DFT results

## Sr2ZrTiN4 [P4mm], on the lattice of Ba2ZrTiN4
HSE03 results
computed bandgap energy: 1.84 eV

## Li3RhO4 [Cmmm], -2% biaxial strain in the (010) plane
revPBE0 results
computed bandgap energy: 2.88 eV

## NaNCO [R3m], at 2.5 GPa
GW (G₀W₀@PBE) results
computed bandgap energy: 7.76 eV

## ScCuCoGa [F-43m]
PBEsol+SOC results
computed bandgap energy: 0.00 eV

## InS (indium(II) sulfide) [Pnnm], -0.5% biaxial strain in the (001) plane
HSE06 results
computed bandgap energy: 2.22 eV
measured: unstrained InS (β, orthorhombic, Pnnm): band gap 2.07 eV (indirect)

## Ag2Bi2S3Se [C2]
r2SCAN results
computed bandgap energy: 0.85 eV

## LaCuAl3 [I4mm], on the lattice of LaAuAl3
r2SCAN results
computed bandgap energy: 0.00 eV

## ScAg3As2O8 [C2/m], at 6 GPa
PBEsol results
remark: doubtful: two programs disagree under PBEsol
computed bandgap energy: 0.71 eV

## hexagonal diamond elemental tin, -0.5% biaxial strain in the (0001) plane
PBEsol results
computed bandgap energy: 0.00 eV
measured: unstrained Sn (α (gray tin), Fd-3m): band gap 0.0 eV (zero-gap)

## CaAuNiGe2 [I-4m2]
HSE06 results
computed bandgap energy: 0.00 eV

## MnCo2Ge [Fm-3m], at 5 GPa
PBEsol results
computed bandgap energy: 0.00 eV
measured: MnCo2Ge (L21 Heusler, Fm-3m) at ambient pressure: band gap 0 eV (metallic, no gap)

## KRhTe2 [R-3m]
LAK results
computed bandgap energy: 0.75 eV

## ZnPbSn2P3Sb [P1], -1% biaxial strain in the (100) plane
HSE06 results
computed bandgap energy: 0.50 eV

## Pd8Te [I4/mmm]
vdW-DF2 results
computed bandgap energy: 0.00 eV

## RbIrS2 [P-3m1], on the lattice of KIrS2
HSE06 results
computed bandgap energy: 2.45 eV

## Rb2KNaPt2C4 [Cm]
AM05 results
computed bandgap energy: 0.78 eV

## RbNaTeCl6 [P312]
HSE06 results
computed bandgap energy: 3.95 eV

## 3R-niobium(IV) sulfide, +4.5% shear strain between [11-20] and [0001]
optB88-vdW results
computed bandgap energy: 0.00 eV
measured: unstrained NbS2 (phase not stated): band gap 0 eV (a metal, no gap)

## HgMn3STe3 [Amm2], on the lattice of HgZn3STe3
vdW-DF2 results
computed bandgap energy: 0.00 eV

## NaTlI2 [R3m]
HSE06 results
computed bandgap energy: 3.27 eV

## DyIrSi3 [I4mm], -1% uniaxial strain along [100]
PBEsol results
computed bandgap energy: 0.00 eV

## CoPdGe4 [R-3m]
HSE06 results
computed bandgap energy: 0.00 eV

## InGa7Sb8 [R3m]
HSE12s results
computed bandgap energy: 0.54 eV

## CdZn2S3 [Cc], at 4 GPa
DD-r2SCANH results
computed bandgap energy: 3.55 eV

## CdHg3Se2STe [Cm]
vdW-DF3-opt1 results
computed bandgap energy: 0.00 eV

## Al3P2As [Imm2], +1.5% biaxial strain in the (100) plane, other dimensions held
B1WC results
computed bandgap energy: 2.16 eV

## K2NaLiZn2O4 [Cm], on the lattice of Rb2NaLiZn2O4
HSE06 results
computed bandgap energy: 3.05 eV

## Sr2SnI6 [C2/m]
DD-r2SCANH results
computed bandgap energy: 3.82 eV

## WCu2 [P6/mmm], on the lattice of TiCu2
LDA results
computed bandgap energy: 0.00 eV

## CaCo2Si2 [I4/mmm]
HSE06 results
computed bandgap energy: 0.00 eV

## Cd2MgZn3Se6 [P1], on the lattice of Cd2MgZn3S6
PBEsol results
computed bandgap energy: 1.54 eV

## Ga6P2AsSb3 [P3m1], +2.4% uniaxial strain along [0001]
GAM results
computed bandgap energy: 0.00 eV